When MoHfO5 [I4mm] is calculated with r²SCAN, the lattice constant a is 5.265 Å, the lattice constant c is 9.592 Å, the density is 4.426 g/cm³ and the mean distance to the nearest neighbour is 1.856 Å.
We ran GGA-PBEsol on TiNbCSi [R3m] and found that its lattice constant a is 3.049 Å, its lattice constant c is 19.84 Å, its density is 5.640 g/cm³ and its mean distance to the nearest neighbour is 2.270 Å.
We ran DFT-LDA on Ti4BiCa2LiO12 [I4/mmm] (at 4 GPa) and found that its lattice constant a is 5.362 Å, its lattice constant c is 15.16 Å, its density is 5.178 g/cm³, its mean distance to the nearest neighbour is 2.044 Å and its mean distance from the Bi site to its 12 nearest neighbours is 2.674 Å.
We ran PBE+D3(BJ) on Ga2TeSe [P63mc] and found that its lattice constant a is 3.934 Å, its lattice constant c is 16.27 Å, its density is 5.271 g/cm³, its mean distance to the nearest neighbour is 2.512 Å, its shortest distance from Se to its first shell of neighbours is 2.529 Å and its longest distance from Se to its first shell of neighbours is 2.529 Å.
When sodium ferrite (NaFeO2) [R-3m] (+1.6% uniaxial strain along [0001]) is calculated with DFT-LDA, the lattice constant a is 2.845 Å, the lattice constant c is 15.46 Å, the density is 5.094 g/cm³, the mean distance to the nearest neighbour is 2.009 Å, the shortest distance from Fe to its first shell of neighbours is 1.916 Å and the longest distance from Fe to its first shell of neighbours is 1.916 Å. In experiments on unstrained NaFeO2 (F5_1 type, R-3m), a = 3.03, c = 15.96 Å. In experiments on unstrained NaFeO2 (phase not stated), the density is 4.05 g/cm³.
We ran DFT-LDA on Hg4TeO7 [F-43m] and found that its lattice constant a is 9.268 Å and its density is 8.695 g/cm³.
When ZrHf2Se4Te2 [C2/m] (+1.2% biaxial strain in the (100) plane) is calculated with PBE+D3(BJ), the lattice constant a is 14.28 Å, the lattice constant b is 3.815 Å, the lattice constant c is 9.119 Å, the density is 7.109 g/cm³, the mean distance to the nearest neighbour is 2.711 Å and the shortest distance from Hf to its first shell of neighbours is 2.655 Å.
We ran GGA-PBEsol on VTaO5 [Pm] and found that its lattice constant a is 3.785 Å, its lattice constant b is 3.635 Å, its lattice constant c is 6.362 Å, its density is 5.998 g/cm³, its mean distance to the nearest neighbour is 1.822 Å and its β of the conventional cell is 99.41 °.
When GaAlIn4Se3S3 [Cm] (-1% biaxial strain in the (001) plane) is calculated with PBE+D3(BJ), the lattice constant a is 11.17 Å, the lattice constant b is 3.864 Å, the lattice constant c is 14.07 Å, the density is 5.194 g/cm³, the mean distance to the nearest neighbour is 2.536 Å and the shortest distance from Se to its first shell of neighbours is 2.646 Å.
When Sn5CdO6 [Pmm2] (-4.5% biaxial strain in the (001) plane) is calculated with PBE+D3(BJ), the lattice constant a is 3.674 Å, the lattice constant b is 10.92 Å, the lattice constant c is 4.774 Å, the density is 6.953 g/cm³, the mean distance to the nearest neighbour is 2.151 Å and the shortest distance from O to its first shell of neighbours is 2.109 Å.
When InSc2YN4 [I-4m2] (+1.2% biaxial strain in the (110) plane) is calculated with GGA-PBE, the lattice constant a is 4.692 Å, the lattice constant c is 9.449 Å, the density is 5.582 g/cm³, the mean distance to the nearest neighbour is 2.283 Å, the shortest distance from Sc to its first shell of neighbours is 2.241 Å and the longest distance from Sc to its first shell of neighbours is 2.349 Å.
We ran rVV10 on Ge2Sc2Te5 [P-3m1] and found that its lattice constant a is 4.235 Å, its lattice constant c is 17.25 Å, its density is 5.413 g/cm³ and its mean distance to the nearest neighbour is 2.957 Å.
When TaTiSiGe [Pmmm] is calculated with GGA-PBE, the lattice constant a is 3.611 Å, the lattice constant b is 4.665 Å, the lattice constant c is 7.574 Å, the density is 8.578 g/cm³, the mean distance to the nearest neighbour is 2.602 Å and the shortest distance from Si to its first shell of neighbours is 2.589 Å.
We ran GGA-PBE on cubic BiBa2SbO6 (+2% uniaxial strain along [111]) and found that its lattice constant a is 8.695 Å, its density is 7.091 g/cm³, its mean distance to the nearest neighbour is 2.258 Å, its shortest distance from Sb to its first shell of neighbours is 2.025 Å, its longest distance from Sb to its first shell of neighbours is 2.025 Å and its mean transverse strain is -0.650 %. As measured, unstrained BiBa2SbO6 (Fm-3m) has a = 8.579 Å (diffraction).
When InGaAlP3 [Cm] (-3% uniaxial strain along [010]) is calculated with GGA-PBE, the lattice constant a is 13.29 Å, the lattice constant b is 3.871 Å, the lattice constant c is 5.735 Å, the density is 3.799 g/cm³, the mean distance to the nearest neighbour is 2.403 Å and the shortest distance from P to its first shell of neighbours is 2.374 Å.
We ran GGA-PBE on a nanosheet of MoWS2Se2 and found that its lattice constant a is 3.249 Å, its lattice constant b is 5.626 Å, its mean distance to the nearest neighbour is 2.458 Å, its height between the outermost atoms is 3.383 Å, its shortest distance from S to its first shell of neighbours is 2.417 Å and its longest distance from S to its first shell of neighbours is 2.422 Å.
When MgCaH4 [P21/m] (-0.75% biaxial strain in the (010) plane) is calculated with GGA-PBE, the lattice constant a is 5.819 Å, the lattice constant b is 3.668 Å, the lattice constant c is 6.064 Å, the density is 1.784 g/cm³, the mean distance to the nearest neighbour is 2.009 Å and the shortest distance from Mg to its first shell of neighbours is 1.907 Å.
When magnesium monosulfide (MgS) [P63mc] (-1.5% biaxial strain in the (11-20) plane) is calculated with GGA-PBEsol, the lattice constant a is 3.982 Å, the lattice constant c is 12.77 Å, the density is 2.102 g/cm³, the mean distance to the nearest neighbour is 2.433 Å, the shortest distance from S to its first shell of neighbours is 2.431 Å and the longest distance from S to its first shell of neighbours is 2.443 Å. In the lab, unstrained MgS (cubic, Fm-3m) shows a density of 2.68 g/cm³ (298 K).
When Nb2ZrPb3O9 [Cmmm] (+0.8% biaxial strain in the (001) plane) is calculated with r²SCAN, the lattice constant a is 5.854 Å, the lattice constant b is 17.44 Å, the lattice constant c is 4.071 Å, the density is 8.330 g/cm³, the mean distance to the nearest neighbour is 2.205 Å and the shortest distance from Zr to its first shell of neighbours is 2.036 Å.
We ran GGA-PBEsol on Ca2NI [R-3m] (-1% uniaxial strain along [11-20]) and found that its lattice constant a is 3.756 Å, its lattice constant c is 21.65 Å, its density is 4.192 g/cm³, its mean distance to the nearest neighbour is 2.655 Å, its shortest distance from Ca to its first shell of neighbours is 2.460 Å and its longest distance from Ca to its first shell of neighbours is 2.485 Å. Measurements on unstrained Ca2NI (R-3m) find a = 3.809, c = 21.795 Å.
When LaCoO3 [Imma] (-1.5% biaxial strain in the (010) plane) is calculated with GGA-PBEsol, the lattice constant a is 5.257 Å, the lattice constant b is 7.700 Å, the lattice constant c is 5.354 Å, the density is 7.534 g/cm³, the mean distance to the nearest neighbour is 2.004 Å and the shortest distance from Co to its first shell of neighbours is 1.894 Å. Experimentally, unstrained LaCoO3 (perovskite, R-3c) has a density of 7.3 g/cm³ (from unit-cell volume).
When GaRu2EuAs [I4mm] (+0.75% biaxial strain in the (001) plane) is calculated with GGA-PBE, the lattice constant a is 4.334 Å, the lattice constant c is 10.09 Å, the density is 8.740 g/cm³, the mean distance to the nearest neighbour is 2.615 Å, the shortest distance from Ru to its first shell of neighbours is 2.425 Å and the longest distance from Ru to its first shell of neighbours is 2.487 Å.
When KLaZr2O6 [Pmm2] is calculated with GGA-PBE, the lattice constant a is 4.138 Å, the lattice constant b is 8.372 Å, the lattice constant c is 4.194 Å, the density is 5.218 g/cm³ and the mean distance to the nearest neighbour is 2.193 Å.
When PbSnSi2Ge4 [I-4] (+2% biaxial strain in the (001) plane) is calculated with r²SCAN, the lattice constant a is 6.002 Å, the lattice constant c is 11.45 Å, the density is 5.416 g/cm³, the mean distance to the nearest neighbour is 2.496 Å, the shortest distance from Si to its first shell of neighbours is 2.425 Å and the longest distance from Si to its first shell of neighbours is 2.437 Å.